Computed values

When ZrSi2O6 (C2/c) is calculated with HSE06, the atomic volume is 12.9 Å^3/atom.

When CaCr2O(PO4)2 (Pnma) is calculated with r²SCAN+U, the atomic volume is 11.6 Å^3/atom.

When Zr3Te2 (I4/mmm) is calculated with r²SCAN+D4, the atomic volume is 26.0 Å^3/atom.

We ran r²SCAN on Ca3MgTe4 (Cmmm) and found that its atomic volume is 31.0 Å^3/atom.

We ran r²SCAN+rVV10 on CuPt2Se4 (P2/m) and found that its atomic volume is 20.4 Å^3/atom.

We ran r²SCAN+U+rVV10 on Li2Mn2Si2O7 (Ama2) and found that its atomic volume is 10.8 Å^3/atom.

When Sr3AsP (Pnma) is calculated with r²SCAN, the atomic volume is 31.2 Å^3/atom.

When LaOI (P4/nmm) is calculated with HSE06+D3, the atomic volume is 24.6 Å^3/atom. In the lab, it shows a volume of 26.12 Å³/atom (diffraction).

We ran r²SCAN on Heusler Fe2TiSn (Fm-3m) and found that its atomic volume is 14.4 Å^3/atom. Measurements on Fe2TiSn (Fm-3m) find a volume of 13.96 Å³/atom (diffraction).

We ran r²SCAN on Ag2ZnSiTe4 (I-4) and found that its atomic volume is 29.9 Å^3/atom.

When trigonal K2GeF6 is calculated with r²SCAN, the atomic volume is 14.0 Å^3/atom. As measured, it has a volume of 14.13 Å³/atom (diffraction).

When LaBi2O4I (P4/mmm) is calculated with r²SCAN+rVV10, the atomic volume is 19.3 Å^3/atom. Experiment gives it a volume of 19.32 Å³/atom (diffraction).

When Sc3MgRu4 (Im-3m) is calculated with r²SCAN, the atomic volume is 16.0 Å^3/atom.

We ran r²SCAN on cubic MgZrF6 and found that its atomic volume is 15.8 Å^3/atom.

When Ti2W (P-3m1) is calculated with r²SCAN, the atomic volume is 16.3 Å^3/atom.

We ran HSE06 on ZnBe2Te3 (Cc) and found that its atomic volume is 24.4 Å^3/atom.

We ran r²SCAN on Hf2ReMn3 (P63/mmc) and found that its atomic volume is 15.7 Å^3/atom.

When Cd2Sn2Sb3P (C2) is calculated with r²SCAN+rVV10, the atomic volume is 31.9 Å^3/atom.

We ran r²SCAN+rVV10 on CuCdSeI (Pna21) and found that its atomic volume is 27.7 Å^3/atom.

We ran r²SCAN on CeHg2Bi (P4/mmm) and found that its atomic volume is 27.7 Å^3/atom.

We ran r²SCAN on Y7In3N2 (I4/mmm) and found that its atomic volume is 24.2 Å^3/atom.

We ran r²SCAN on Ca3Al2Ge2 (Immm) and found that its atomic volume is 24.8 Å^3/atom.

When CuAs3 (I-42d) is calculated with r²SCAN, the atomic volume is 21.6 Å^3/atom.

When Sc5OsZn4 (P4/mmm) is calculated with r²SCAN, the atomic volume is 18.1 Å^3/atom.